With SevenNet-l3i5 (machine-learned potential), we obtain for CoNiF4 (space group P21/c) (remark: without LO-TO splitting) a maximum zone-center phonon frequency (no LO-TO splitting) of 489 cm-1.
With MACE-MPA-0 (machine-learned potential), we obtain for In2CTe (space group R3m) (+1% biaxial strain in the (0001) plane) a volume per atom of 25.5 Å3/atom.
With WC, we obtain for ZrLi (space group #221) (on the lattice of ZrRu) a calculated VBM–CBM gap of 0.00 eV.
Calculations on MnSeO4 (space group Cmcm) (spins alternating (001) planes) with PBE yield a volume per atom of 13.7 Å3/atom. In the lab, MnSeO4 (Pnma) shows a volume of 13.39 Å³/atom (diffraction).
With EAM (force field), we obtain for CoPt2Al2 (space group #44) a bulk modulus of 173 GPa.
With Tersoff (force field), we obtain for SiGe (space group #51) (remark: without LO-TO splitting) a maximum zone-center phonon frequency (no LO-TO splitting) of 511 cm-1. As measured, Si0.5Ge0.5 (diamond-type random alloy, Fd-3m) has a highest zone-centre phonon of 490 cm⁻¹ (film, 300 K, Raman scattering).
With PBEsol, we obtain for half-Heusler TbNiSb a density ρ of 9.149 g/cm³, an average nearest-neighbour interatomic distance of 2.715 Å, an a-axis length of 6.269 Å and an average distance from the Tb site to its 4 nearest neighbors of 2.715 Å. In the lab, it shows a = 6.327 Å (diffraction).
Calculations on Sc2InGaO6 (space group #146) (-2.25% biaxial strain in the (0001) plane) with PBEsol yield an electron band mass of 0.51 mₑ.
Calculations on La2Sn (space group #194) (on the lattice of La2Pb) with PBEsol+SOC yield a calculated VBM–CBM gap of 0.00 eV.
With PBEsol, we obtain for BaZrPI (space group #160) (-0.8% biaxial strain in the (10-10) plane) a strain energy E_s of 0.789 meV per atom and a mean in-plane normal stress in the tension-positive convention of -0.563 GPa.
With LDA, we obtain for AgScNb2O7 (space group #119) (at 2.5 GPa) a volume per atom of 13.0 Å3/atom.
Calculations on Na2Mg2CS (space group P4mm) (+1.5% biaxial strain in the (001) plane) with PBEsol yield a volume per atom of 18.3 Å3/atom.
With PBEsol, we obtain for MgZnO2 (space group Pmc21) (+3% uniaxial strain along [100], other dimensions held) (remark: without LO-TO splitting) a maximum zone-center phonon frequency (no LO-TO splitting) of 518 cm-1.
With PBEsol+D3(BJ), we obtain for CaZn2S2Se (space group P3m1) an electron band mass of 0.17 mₑ.
Calculations on Ge3Si (space group P-3m1) (+1.6% uniaxial strain along [0001]) with GFN1-xTB (tight binding) (remark: without LO-TO splitting) yield a maximum zone-center phonon frequency (no LO-TO splitting) of 321 cm-1.
Calculations on Na3GdBr6 (space group R3) with HSEsol yield a calculated VBM–CBM gap of 5.41 eV.
Calculations on wurtzite AlP (space group #186) with GW (G0W0@PBE) yield a calculated VBM–CBM gap of 2.75 eV. Experimentally, AlP (zincblende, F-43m) has a band gap of 2.45 eV (298 K, indirect).
Calculations on ZrTi5N6 (space group C2/m) (-2% biaxial strain in the (001) plane) with PET-OMat-S (machine-learned potential) yield a volume per atom of 9.8 Å3/atom.
Calculations on TaC (space group #156) (at 4.5 GPa) with PET-MAD-S 1.6 (machine-learned potential) yield a volume per atom of 13.7 Å3/atom. As measured, TaC (Fm-3m) at ambient pressure has a volume of 11.04 Å³/atom (diffraction).
Calculations on LuTaO4 (space group #115) with revPBE (remark: doubtful) yield an electron band mass of 0.67 mₑ.
With PET-MAD-S 1.6 (machine-learned potential), we obtain for Pt2Pd2GeSi3 (space group #6) (-1.6% biaxial strain in the (001) plane) a strain energy E_s of 6.076 meV per atom and a mean in-plane normal stress in the tension-positive convention of -4.028 GPa.
Calculations on W2MoN3 (space group P3m1) (-2% biaxial strain in the (0001) plane) with PET-MAD-S 1.6 (machine-learned potential) yield a volume per atom of 11.6 Å3/atom.
Calculations on RbBSe3 (space group #14) (+0.8% biaxial strain in the (100) plane) with PBEsol yield a calculated VBM–CBM gap of 1.47 eV.
Calculations on Ta3Se4 (space group #12) with r2SCAN+SOC (remark: doubtful: it includes the strain energy of another functional's geometry) yield a ΔH_f of -0.75 eV atom⁻¹.
Calculations on Sr2HfZrO6 (space group I4/m) (-1% biaxial strain in the (001) plane) with PBE yield a perpendicular strain ε_⊥ along the (001) normal of 0.537 %.
With MACE-MPA-0 (machine-learned potential), we obtain for ScInO3 (space group P63/mmc) a volume per atom of 13.2 Å3/atom.
Calculations on a sheet of InGaSe2 (+4% biaxial strain in its plane) with PBEsol yield an ionization energy of 5.81 eV.
With PBEsol, we obtain for LaYO3 (space group P3m1) (+2.4% biaxial strain in the (0001) plane) an electron band mass of 0.96 mₑ.
With MACE-MPA-0+D3(BJ) (machine-learned potential), we obtain for wurtzite SiC (-0.5% uniaxial strain along [0001]) a volume per atom of 10.4 Å3/atom. In the lab, unstrained SiC (P63mc) shows a volume of 10.34 Å³/atom (diffraction).
Calculations on Cs2AgGaCl6 (space group #123) (at 1 GPa) with PBE yield a calculated VBM–CBM gap of 0.00 eV.
Calculations on TaWCo6 (space group #187) (+2% biaxial strain in the (10-10) plane, other dimensions held) with PBE yield an average nearest-neighbour interatomic distance of 2.510 Å, a smallest first-neighbour distance of tantalum of 2.577 Å and a maximum first-shell Ta–neighbour separation r_max of 2.626 Å.
Calculations on Ga4C (space group #166) (-0.5% biaxial strain in the (0001) plane) with PBE yield a calculated VBM–CBM gap of 0.00 eV.